DFT results

PdNiGe (Amm2) by DFT-PBE → lattice constant a 3.450 Å, lattice constant b 11.10 Å, lattice constant c 6.542 Å, density 9.456 g/cm³, mean distance to the nearest neighbour 2.422 Å [measured: PdNiGe (PbFCl type, P4/nmm): density = 9.74 g/cm³ (X-ray density, X-ray diffraction)]
ScTaO4 (scandium tantalate) (Cmc2_1), at 3 GPa by DFT-PBEsol → lattice constant a 3.714 Å, lattice constant b 15.38 Å, lattice constant c 5.155 Å, density 6.539 g/cm³, mean distance to the nearest neighbour 1.945 Å, shortest distance from O to its first shell of neighbours 1.839 Å
Pb3Sn2ZnS6 (P4mm), at 0.5 GPa by DFT-r2SCAN → lattice constant a 4.124 Å, lattice constant c 17.41 Å, density 6.265 g/cm³, mean distance to the nearest neighbour 2.637 Å, shortest distance from Sn to its first shell of neighbours 2.697 Å, longest distance from Sn to its first shell of neighbours 2.917 Å
SnGe7 (Pmm2), ε_biax = -1.6% in the (001) plane by DFT-PBE → lattice constant a 4.079 Å, lattice constant b 13.42 Å, lattice constant c 7.248 Å, density 5.250 g/cm³, mean distance to the nearest neighbour 2.496 Å, shortest distance from Sn to its first shell of neighbours 2.595 Å
MoReSe3Te (P3m1), at 6 GPa by rev-vdW-DF2 → lattice constant a 3.307 Å, lattice constant c 12.41 Å, density 9.133 g/cm³, mean distance to the nearest neighbour 2.547 Å, shortest distance from Se to its first shell of neighbours 2.515 Å, longest distance from Se to its first shell of neighbours 2.519 Å
TiWSi4 (F222), ε_biax = -1.6% in the (001) plane by DFT-PBEsol → lattice constant a 4.579 Å, lattice constant b 8.062 Å, lattice constant c 8.633 Å, density 7.170 g/cm³, mean distance to the nearest neighbour 2.510 Å, shortest distance from Ti to its first shell of neighbours 2.546 Å
Ti3C2Si (P63/mmc), +1.5% biaxial strain in the (11-20) plane by DFT-PBE → lattice constant a 3.102 Å, lattice constant c 17.99 Å, density 4.383 g/cm³, mean distance to the nearest neighbour 2.219 Å, shortest distance from C to its first shell of neighbours 2.094 Å, longest distance from C to its first shell of neighbours 2.219 Å [measured: unstrained Ti3C2Si (312 MAX phase, P63/mmc): a = 3.067, c = 17.671 Å; unstrained Ti3C2Si (P63/mmc): density = 4.52 g/cm³ (theoretical (X-ray) density)]
InGa3Al2P2As4 (P1) by DFT-PBEsol → lattice constant a 6.927 Å, lattice constant b 6.928 Å, lattice constant c 6.934 Å, density 4.515 g/cm³, mean distance to the nearest neighbour 2.409 Å, shortest distance from As to its first shell of neighbours 2.434 Å
CsAgO (I4/mmm), initially I4/mmm by DFT-PBE → lattice constant a 10.42 Å, lattice constant c 6.298 Å, density 4.991 g/cm³, mean distance to the nearest neighbour 2.393 Å, shortest distance from Ag to another atom 2.071 Å [measured: a = 10.243, c = 6.168 Å (diffraction); CsAgO (KAgO type, I-4): density = 5.1 g/cm³ (directly measured density)]
rhombohedral sodium nickel oxide, at 5 GPa by DFT-PBE → lattice constant a 2.961 Å, lattice constant c 15.43 Å, density 4.834 g/cm³, mean distance to the nearest neighbour 2.065 Å [measured: NaNiO2 (monoclinic low-temperature form, C2/m) at ambient pressure: density = 4.72 g/cm³; NaNiO2 (rhombohedral high-temperature form, CsCl2I type, R-3m) at ambient pressure: a = 2.96, c = 15.77 Å (high-temperature form, stable above about 220 C, X-ray diffraction)]
TmFeGa4 (Cmcm) by DFT-PBE → lattice constant a 4.073 Å, lattice constant b 15.46 Å, lattice constant c 6.520 Å
SrTiO3 (strontium titanate) (Amm2), under uniaxial strain of -1.5% in the [001] direction by DFT-PBE → lattice constant a 3.947 Å, lattice constant b 5.599 Å, lattice constant c 5.528 Å, density 4.988 g/cm³, mean distance to the nearest neighbour 2.071 Å, shortest distance from Sr to its first shell of neighbours 2.685 Å [measured: unstrained SrTiO3 (Pm-3m): density = 5.122 g/cm³ (293 K)]
ScZrIr4 (F-43m) by DFT-PBEsol → lattice constant a 7.334 Å, density 15.24 g/cm³, mean distance to the nearest neighbour 2.737 Å
vacancy-ordered double perovskite cesium hexachlorostannate (Fm-3m), at 2 GPa by DFT-r2SCAN → lattice constant a 10.09 Å, density 3.865 g/cm³, mean distance to the nearest neighbour 2.694 Å, shortest distance from Sn to its first shell of neighbours 2.444 Å, longest distance from Sn to its first shell of neighbours 2.444 Å, change in volume -10.91 % [measured: Cs2SnCl6 (K2PtCl6 type, Fm-3m) at ambient pressure: a = 10.35 Å]
Mg2SnGeN4 (Pc), +1.5% biaxial strain in the (100) plane by DFT-PBE → lattice constant a 5.329 Å, lattice constant b 6.921 Å, lattice constant c 5.829 Å, density 4.572 g/cm³, mean distance to the nearest neighbour 1.993 Å, shortest distance from Sn to its first shell of neighbours 2.066 Å
Pt2PdNiGe4 (Pm) by DFT-PBE → lattice constant a 5.688 Å, lattice constant b 3.661 Å, lattice constant c 6.157 Å, density 10.96 g/cm³, mean distance to the nearest neighbour 2.468 Å, β of the conventional cell 90.02 °